DFT results

Task: estimate the HSE12s result for ordered Cd0.6Zn0.4Se0.6S0.2Te0.2 in Cm, monoclinic.
Answer: calculated minimum direct band gap 1.387 eV

Task: estimate the DD-PBE0 result for yttrium niobate (YNbO4) in C2/m, monoclinic.
Answer: calculated minimum direct band gap 6.206 eV
As measured, YNbO4 (C2/c) has a band gap of 4.4 eV (transmittance).

Task: estimate the TM result for AgCd2AlTe4 in I-42m, tetragonal ((001)-plane biaxial strain: -1.5%).
Answer: calculated minimum direct band gap 1.284 eV

Q: What does GAM give for Ba3NiO4 in I4/mmm, tetragonal (same cell size and shape as Ba3PtO4)?
A: The calculated minimum direct band gap is 0.963 eV.

Q: What does GW (G0W0 from r²SCAN) give for CsCu2F3 in Immm?
A: The calculated minimum direct band gap is 2.390 eV.

Task: estimate the DSH result for ordered LiMg0.5Zn0.5N in R3m, rhombohedral (under +4.5% shear between [11-20] and [1-100]).
Answer: calculated minimum direct band gap 3.071 eV

Q: What does hybrid DFT (HSE06) give for GaS in Pnnm (+1% uniaxial strain along [100])?
A: The calculated minimum direct band gap is 2.900 eV.
When unstrained GaS (P63/mmc) is measured, the smallest direct gap is 2.92 eV (modulated reflectance at room temperature).

Q: What does hybrid DFT (HSE06) give for WMoO6 in R3m (-1% uniaxial strain along [0001])?
A: The calculated minimum direct band gap is 3.454 eV, the E(ε) − E(0) is 0.666 meV/atom and the uniaxial stress (+ tensile, − compressive) is -1.520 GPa.

Task: estimate the PBEsol+D3 result for CsKTe in F-43m (remark: doubtful: the pseudopotential, basis or grid may have caused an error).
Answer: calculated minimum direct band gap 1.969 eV

Task: estimate the revM06 result for ThSeF2 in Pmmn, orthorhombic.
Answer: calculated minimum direct band gap 5.096 eV

Q: What does B1WC give for ordered Rb0.5K0.5O in C2/c, monoclinic (+1.5% [001] uniaxial strain)?
A: The calculated minimum direct band gap is 3.674 eV.

Task: estimate the PBE0 result for B2 barium telluride.
Answer: calculated minimum direct band gap 2.362 eV

Q: What does HSE06+D3(BJ) give for bismuthinite (bismuth sulfide) ([001] axis strained by -2.4%, remaining dimensions unchanged)?
A: The calculated minimum direct band gap is 1.801 eV, the E(ε) − E(0) is 3.466 meV/atom and the uniaxial stress (+ tensile, − compressive) is -2.024 GPa.
Measurements on Bi2S3 (Pnma) find a smallest direct gap of 1.7 eV (electrodeposited film).

Task: estimate the hybrid DFT (HSE06) result for GaB2As3 in P3m1, trigonal.
Answer: calculated minimum direct band gap 1.237 eV

Task: estimate the hybrid DFT (HSE06) result for potassium tantalate (KTaO3) in Pm-3m, cubic (P4mm starting geometry).
Answer: calculated minimum direct band gap 4.188 eV
In the lab, it shows a smallest direct gap of 4.35 eV (single crystal, spectroscopic ellipsometry).

Q: What does HLE17 give for indium phosphide (InP)?
A: The calculated minimum direct band gap is 0.934 eV.
Experimentally, it has a band gap of 1.35 eV (cubic (-43m)).